We ran DFT-HSE06 on PtRuO4 in No. 65 (-2.4% isotropic strain within the (001) plane) (remark: doubtful: the run may have ended in a false, metastable or unconverged electronic or spin state) and found that its lowest optical phonon frequency at Γ (imaginary shown as negative) is -1141 cm-1. When CdGeP2 in P-4m2 is calculated with DFT-r2SCAN, the lowest optical phonon frequency at Γ (imaginary shown as negative) is 66.75 cm-1, the average κL at 300 K is 19.77 W/m·K, the in-plane (⊥ c) lattice thermal conductivity at 300 K is 22.29 W/m·K, the c-axis lattice thermal conductivity at 300 K is 14.72 W/m·K and the average lattice thermal conductivity of the isotopically pure crystal at 300 K is 21.47 W/m·K. Measurements on CdGeP2 (I-42d) find a thermal conductivity of 11 W/(m K) (300 K) and a thermal conductivity of 11 W/(m K) (298 K). We ran optB88-vdW on MoV5 in No. 164 (+2.4% isotropic strain within the (0001) plane) and found that its lowest optical phonon frequency at Γ (imaginary shown as negative) is 152.4 cm-1. We ran DFT-HSE06 on AlAg2 in No. 139 and found that its lowest optical phonon frequency at Γ (imaginary shown as negative) is 115.8 cm-1. We ran DFT-PBEsol on NbMoGe4 in C2/m and found that its lowest optical phonon frequency at Γ (imaginary shown as negative) is 147.1 cm-1, its total EPC strength λ is 0.235 and its electronic mean free path at T = 300 K is 10.31 nm. When Ga2MnBaGe in No. 123 (+2.4% biaxial strain in (100), no Poisson relaxation) is calculated with DFT-r2SCAN, the lowest optical phonon frequency at Γ (imaginary shown as negative) is 95.45 cm-1. We ran GAM on ZrHf3O8 in No. 12 and found that its lowest optical phonon frequency at Γ (imaginary shown as negative) is 80.64 cm-1. We ran DFT-HSE06 on BaMgAl in I4/mmm (+2% uniaxial strain along [110], other dimensions held) and found that its lowest optical phonon frequency at Γ (imaginary shown as negative) is 67.25 cm-1.